DFT-r2SCAN predicts that TaMgBiO6 (P-42_1m) has a shear modulus of 82 GPa and a Young's modulus of 210 GPa. Experiment gives Nb2O5 (P2/m) a shear modulus of 58.5 GPa (polycrystal, 295 K, sonic resonance). Experiment gives Nb2O5 (phase not stated) a Young's modulus of 180 GPa (298 K). DFT-r2SCAN predicts that B-Nb2O5 (C2/c) has a shear modulus of 63 GPa and a Young's modulus of 162 GPa. DFT-r2SCAN predicts that MoOsB4 (Pmm2) has a shear modulus of 238 GPa and a Young's modulus of 570 GPa. DFT-r2SCAN predicts that Pt3Ni2 (P-1) has a shear modulus of 81 GPa and a Young's modulus of 217 GPa. DFT-r2SCAN predicts that Al2BeC2 (P-4m2) has a shear modulus of 143 GPa and a Young's modulus of 335 GPa. DFT-r2SCAN gives SnGaLa (P3m1) a shear modulus of 41 GPa and a Young's modulus of 100 GPa. r2SCAN+rVV10 gives Mg5Ag4Ca5F24 (P2_1/c) a shear modulus of 40 GPa and a Young's modulus of 102 GPa. As measured, SiC (hexagonal (α), P63mc) has a shear modulus of 168.3 GPa (293 K). As measured, SiC (phase not stated) has a Young's modulus of 470 GPa (293 K). r2SCAN+rVV10 predicts that 8H-silicon carbide has a shear modulus of 203 GPa and a Young's modulus of 470 GPa. When Mg (P63/mmc) is measured, the shear modulus is 17.7 GPa (hexagonal) and the Young's modulus is 44.1 GPa (298 K). DFT-PBEsol gives hcp Mg (P63/mmc) a shear modulus of 19 GPa and a Young's modulus of 49 GPa. DFT-r2SCAN gives Mg3Al (Pm-3m) a shear modulus of 28 GPa and a Young's modulus of 70 GPa. r2SCAN+rVV10 gives SnBeAg2Se4 (I-4) a shear modulus of 16 GPa and a Young's modulus of 43 GPa. DFT-r2SCAN gives Co8Y7O24 (Cm) a shear modulus of 82 GPa and a Young's modulus of 214 GPa. r2SCAN+rVV10 gives MgSrSbBr (R-3m) a shear modulus of 16 GPa and a Young's modulus of 41 GPa. r2SCAN+rVV10 gives Ca4GeSiO8 (P2_1/m) a shear modulus of 50 GPa and a Young's modulus of 129 GPa. DFT-r2SCAN gives Al4Y3CsTe2 (P-6m2) a shear modulus of 31 GPa and a Young's modulus of 76 GPa. DFT-r2SCAN predicts that FeGa4 (Im-3m) has a shear modulus of 56 GPa and a Young's modulus of 139 GPa. DFT-r2SCAN predicts that Fe5Si2Te2 (P42/m) has a shear modulus of 29 GPa and a Young's modulus of 76 GPa. DFT-r2SCAN gives Re4TiSi (Cmmm) a shear modulus of 166 GPa and a Young's modulus of 423 GPa. DFT-r2SCAN gives TaHf5Rb2N9 (Cm) a shear modulus of 61 GPa and a Young's modulus of 155 GPa. r2SCAN+rVV10 predicts that tin(IV) selenide (SnSe2) (C2/m) has a shear modulus of 19 GPa and a Young's modulus of 50 GPa. r2SCAN+rVV10 predicts that Zn4CuLaSr3Na2Si5 (P6_3mc) has a shear modulus of 41 GPa and a Young's modulus of 96 GPa. Measurements on TeO2 (P41212) find a Young's modulus of 45 GPa. Measurements on TeO2 (amorphous) find a shear modulus of 20.6 GPa (298 K, ultrasonic). r2SCAN+rVV10 gives tellurium dioxide (TeO2) (Pbcn) a shear modulus of 16 GPa and a Young's modulus of 42 GPa. DFT-r2SCAN predicts that Al2GaTi (I4/mmm) has a shear modulus of 93 GPa and a Young's modulus of 219 GPa. r2SCAN+rVV10 gives Sn2Cd3TeI4Br4 (P-3m1) a shear modulus of 10 GPa.